{"compound": "BaPbZr2O6", "space_group": "Pmm2", "method": "MACE-MPA-0 (machine-learned potential)", "wavenumber of the lowest-lying optical phonon at the Brillouin zone centre (negative if imaginary) [cm^-1]": 41.00}
{"compound": "SnSi6C", "space_group": "Cm, No. 8", "method": "r2SCAN+rVV10", "remark": "doubtful: it includes the strain energy of another functional's geometry", "ΔHf [eV/atom]": 0.2}
{"compound": "half-Heusler YPtBi", "system": "(111) plane strained biaxially by -1.5%", "method": "PET-OMat-S (machine-learned potential)", "wavenumber of the lowest-lying optical phonon at the Brillouin zone centre (negative if imaginary) [cm^-1]": 108.0}
{"compound": "CdSnS3", "system": "two-dimensional (2D) nanosheet, biaxial in-plane strain ε = +0.75%", "method": "PET-OMAD-S (machine-learned potential)", "strain energy Es [meV atom⁻¹]": 0.736, "mean normal membrane stress (tension positive) [N/m]": 0.615}
{"compound": "NiCdSn8", "space_group": "C222, No. 21", "method": "revPBE", "average volume per atom [Å3/atom]": 27}
{"compound": "CsPbBr3", "space_group": "I4/mcm, No. 140", "method": "DFT-PBEsol", "remark": "doubtful", "ΔE relative to Pnma [meV atom⁻¹]": 7.62}
{"compound": "B2 MnPt", "space_group": "Pm-3m", "method": "DFT-PBEsol", "remark": "not the ground state", "ρ_calc [g/cc]": 14.26, "nearest-neighbor distance averaged over all atoms [Å]": 2.664, "a-axis length [Å]": 3.076, "average Mn-site bond length (8 nearest neighbors) [Å]": 2.664}
{"compound": "Y3Ni13C2", "space_group": "P6/mmm", "method": "DFT-PBE", "a-axis length [Å]": 4.961, "unit-cell parameter c [Å]": 10.70}
{"compound": "Li2Be2CTe", "space_group": "P4mm, No. 99", "system": "pressurized to 5 GPa", "method": "PBEsol+D3", "near-Fermi-level density of states (DOS, window half-width ≈ 0.2 eV) [states/eV per atom]": 0.155}
{"compound": "In2Ge4O11", "space_group": "P-1", "method": "r2SCAN+D3(BJ)", "a-axis length [Å]": 5.603, "unit-cell edge length b [Å]": 5.705, "unit-cell parameter c [Å]": 9.556, "ρ_calc [g/cc]": 4.351, "nearest-neighbor distance averaged over all atoms [Å]": 1.784}
{"compound": "Mg5Cu2O7", "space_group": "I4/mmm, No. 139", "method": "DFT-PBE", "near-Fermi-level density of states (DOS, window half-width ≈ 0.4 eV) [states/eV per atom]": 0.245, "spin polarization around the Fermi energy [%]": -33.62, "maximum spin magnetic moment on a single atom [μB]": 0.487}
{"compound": "Al7P3As4", "space_group": "C2", "system": "+1% biaxial strain in the (001) plane", "method": "DFT-PBE", "a-axis length [Å]": 12.72, "unit-cell edge length b [Å]": 5.690, "unit-cell parameter c [Å]": 8.835, "ρ_calc [g/cc]": 3.050, "nearest-neighbor distance averaged over all atoms [Å]": 2.423, "min. As–1NN distance [Å]": 2.477}
{"compound": "face-centered cubic Ag", "observed": "volume 16.87 Å³/atom (diffraction)", "method": "LAK", "average volume per atom [Å3/atom]": 19}
{"compound": "NaCl-type BaS", "system": "(001) plane strained biaxially by +0.5%", "observed": "unstrained BaS (NaCl type, Fm-3m): band gap 3.81 eV (single crystal, 2 K, indirect, X conduction band to Gamma valence band)", "method": "DFT-PBEsol", "calculated band gap [eV]": 2.0}
{"compound": "CuIn4", "space_group": "I4/mmm", "system": "-1.5% uniaxial strain along [100]", "method": "RPBE", "near-Fermi-level density of states (DOS, window half-width ≈ 0.2 eV) [states/eV per atom]": 0.405}
{"compound": "MgV4Ge11", "space_group": "P4mm", "method": "DFT-PBE", "maximum spin magnetic moment on a single atom [μB]": 2.070}